Simulation summary

Rb3TaO4 (P213) by HSE06 -> theoretical minimum direct band gap 5.27 eV
LiCuGa (P-3m1) by a learned potential, Reuss's bound at 300 K, on a structure that the potential relaxed and DFT didn't -> MLFF Reuss bound on the bulk modulus at T = 300 K 61.7 GPa
SrCuAl2Si (I4mm) by r2SCAN -> density ρ 4.07 g/cm3, energy relative to competing phases -5 meV atom⁻¹, cohesion energy 3.91 eV atom⁻¹, N(EF) 0.24 per eV per atom
SrCaSi (P-62m) by HSE06 -> theoretical minimum direct band gap 0.24 eV
Zr5AlSn3 (P6_3/mcm) by PBEsol, at 300 K with vibrations -> mean atomic volume at T = 300 K from the PBEsol functional with lattice vibrations 21.09 A^3/atom; vs expt.: volume 21.16 Å³/atom (diffraction)
K2SrAu3Sb3 (P6_3/mcm) by r²SCAN+rVV10 -> heat of formation -0.60 eV atom⁻¹
Y2Br2Cl (C2/m) by HSE06+D3 -> cell volume per atom 26.6 A^3/atom
CaCdN (P4/nmm) by PBE -> cell volume per atom 18.0 A^3/atom
Ga2BrF (I-4m2) by HSE06+D3 -> theoretical minimum direct band gap 2.41 eV, density ρ 3.66 g/cm3
CsLaF4 (P4/mmm) by r2SCAN -> cell volume per atom 19.7 A^3/atom
Li10PbSi2O10 (C2/m) by r2SCAN -> density ρ 3.61 g/cm3, energy relative to competing phases 1 meV atom⁻¹, cohesion energy 4.81 eV atom⁻¹
NaAlV2O7 (P21/c) by r2SCAN -> cell volume per atom 13.7 A^3/atom
full-Heusler Ru2HfAl by r2SCAN -> heat of formation -0.81 eV atom⁻¹
ZrO2 (Pbcm) by r2SCAN -> heat of formation -3.68 eV atom⁻¹; vs expt.: ZrO2 (baddeleyite, P21/c): formation enthalpy -1100.6 kJ/mol (298 K)
CaMgPt2 (P6_3/mmc) by r2SCAN -> cell volume per atom 19.5 A^3/atom
CsNa2As (Fm-3m) by r2SCAN -> theoretical Kane parameter Ep for the transition across the lowest direct bandgap 7.73 eV